PBE+D3 predicts that BAlP2 (11-20) (R3m) (3.5 Å thin film) (remark: doubtful: it includes the strain energy of another functional's geometry) has a surface energy of 0.69 J/m2.

DFT-PBE gives Li2GeO3 (110) (Cmc21) (14.3 Å thin film) an electron affinity of 2.49 eV.

PET-OMAD-S+D3(BJ) (machine-learned potential) gives PbSnI6 (R3) a bulk modulus of 17 GPa.

DFT (LDA) gives neutral V_Ge in MgGa2GeN4 (I-4) (cell size N_atoms = 40) a net spin moment of the cell of 4 μB and a largest spin moment on one atom of 0.859 μB.

revTPSS predicts that Ti_Nb in VTaNbC3 (P3m1) (1 out of 4) (remark: doubtful: it includes the strain energy of another functional's geometry) has a substitution energy of -0.94 eV.

DFT-PBEsol gives β-Sn (110) (8.4 Å thin film) a work function of 4.42 eV. When Sn (I41/amd) is measured, the work function is 4.42 eV.

DFT-PBE predicts that Mn2Al5 (100) (P4/mbm) (8.8 Å thin film) has a density of states within about 0.2 eV of the Fermi level of 0.548 states/eV per atom, a spin polarisation near the Fermi level of -23.65 % and a largest spin moment on one atom of 2.787 μB.

DFT (r2SCAN) predicts that a sheet of Nb3S3TeSe2 (remark: doubtful) has a work function of 5.49 eV.